Calculated properties

With HISS, we obtain for Cs2HgSe2 (No. 55) (on the r2SCAN+rVV10 structure) a calculated minimum direct band gap of 3.24 eV. Measurements on it find an optical gap of 3.0 eV (at an unstated temperature, by diffuse reflectance, on a powder).
With r²SCAN+rVV10, we obtain for H2Mg7O16Si4 (No. 5) an E_f of -2.89 eV per atom.
Calculations on AlN3Ti4 MAX phase with r²SCAN+D3 (remark: the same as without the splitting, since it is a metal in r²SCAN+D3) yield a highest Γ-point phonon frequency including LO-TO splitting of 626 1/cm.
With G₀W₀@PBE, we obtain for zinc-blende AlP (F-43m) (on the r2SCAN structure) a calculated minimum direct band gap of 4.16 eV. In experiments on AlP (F-43m), the smallest direct gap is 3.62 eV (experimental value from Madelung's handbook).
With AM05, we obtain for rocksalt MnO (remark: in its own antiferromagnetic order) a magnetization M of 0.00 μ_B/atom.
With PBE+D3, we obtain for CeCoIn5 (P4/mmm) a magnetization M of 0.12 μ_B/atom.
With r²SCAN, corrected for spin-orbit coupling, we obtain for Na2Ti2Sb2O (I4/mmm) an E_f of -1.25 eV per atom.
With HSEsol, we obtain for rhombohedral B4C (No. 166) a calculated minimum direct band gap of 2.50 eV. Experiment gives B4C (R-3m) a band gap of 2.1 eV (rhombohedral, 298 K, listed as direct).
With HSE06, corrected for spin-orbit coupling, we obtain for ZrI3 (Pmmn) an E_f of -1.13 eV per atom. Experiment gives ZrI3 (phase not stated) a formation enthalpy of -397.48 kJ/mol (298 K).
Calculations on spinel CoCr2O4 (No. 227) with r²SCAN+D4 yield a calculated minimum direct band gap of 1.68 eV. In experiments on it, the band gap is 2.5 eV (single crystal, 10 K, optical conductivity onset from reflectivity).
With r²SCAN-L, we obtain for pyrite-type RhSe2 (No. 205) a magnetization M of 0.00 μ_B/atom.
Calculations on ClNbO8Pb2Se2 (No. 4) with HSEsol yield an E_f of -1.49 eV per atom.